Computed values

crystal  symmetry  system  observed  theory  remark  calculated energy gap [eV]
Rb2CuVS4  Fddd  -  -  HSE06+D3  -  2.4
defect chalcopyrite Ga2ZnSe4  No. 82  single point on the r2SCAN geometry  band gap = 2.2 eV (defect chalcopyrite, 298 K, approximate)  G₀W₀@r2SCAN  -  2.9
PtSe2  No. 164  -  PtSe2 (1T, P-3m1): band gap = 0.62 eV (film, bilayer, scanning tunneling spectroscopy)  PBE  it relaxed far from the starting structure  0.8
cubic BAs  -  single point on the r2SCAN geometry  band gap = 1.82 eV (zincblende)  G₀W₀@PBE  -  1.9
CdNa2Ge2S6  No. 9  single point on the r2SCAN geometry  -  HSE06  -  3.5
WCaSr2O6  No. 14  -  band gap = 3.6 eV (powder, diffuse reflectance)  HSE06+D3  -  4.8
InBa2SbSe5  No. 36  -  band gap = 1.92 eV (powder)  r2SCANh  -  1.6
orthorhombic TaBiO4  -  -  TaBiO4 (phase not stated): band gap = 2.7 eV  PBEsol  -  3.0
Na2Be4B4O11  No. 1  single point on the r2SCAN geometry  -  HSE06  -  6.8
Ag2RbSbS4  No. 154  -  -  HSE06  -  1.8
orpiment (As2S3)  P21/c  on the r2SCAN+rVV10 structure  band gap = 2.6 eV (monoclinic)  HSE06 with spin-orbit coupling  -  2.7
tetragonal TlS  No. 140  lattice parameters and atomic positions from r2SCAN+rVV10  band gap = 0.9 eV  G₀W₀@r2SCAN  -  1.4
zinc-blende CuCl  F-43m  on the r2SCAN structure  band gap = 3.5 eV (direct, approximate)  DD-RSH-CAM with spin-orbit coupling  -  4.2
Cs2Ba3P4O14  No. 19  single point on the r2SCAN geometry  -  HISS  -  7.5
FeCuSe2  No. 111  single point on the r2SCAN geometry  -  B3LYP  -  1.8
rhombohedral B4C  -  single point on the r2SCAN geometry  band gap = 2.0 eV (icosahedral)  DD-r2SCANH  -  2.6
alpha-W2ZrO8  -  single point on the r2SCAN geometry  optical gap = 4.0 eV (at an unstated temperature)  r2SCANh  -  5.0
orthorhombic SiP  Cmc21  on the r2SCAN+rVV10 structure  band gap = 1.71 eV  G₀W₀@r2SCAN  -  2.1
cotunnite-type BaH2  -  -  -  rVV10  -  2.9
rhombohedral BiI3  -  -  band gap = 1.78 eV (rhombohedral, indirect)  r2SCANh  -  3.3
Pb4B2O10S  No. 14  single point on the r2SCAN geometry  band gap = 4.03 eV (monoclinic)  G₀W₀@HSE06  -  5.4
ZrSrO3  No. 62  -  -  HSE06  -  5.3
Hg3Bi2S2Cl8  No. 12  lattice parameters and atomic positions from r2SCAN+rVV10  band gap = 3.26 eV (optical measurement)  CAM-B3LYP  -  6.8
cubic GaAs  -  single point on the r2SCAN geometry  band gap = 1.42 eV (cubic, direct)  LC-ωPBE  -  5.6
Os2KO6  No. 227  -  band gap = 0 eV (a metal, no gap)  r2SCAN0  -  0.0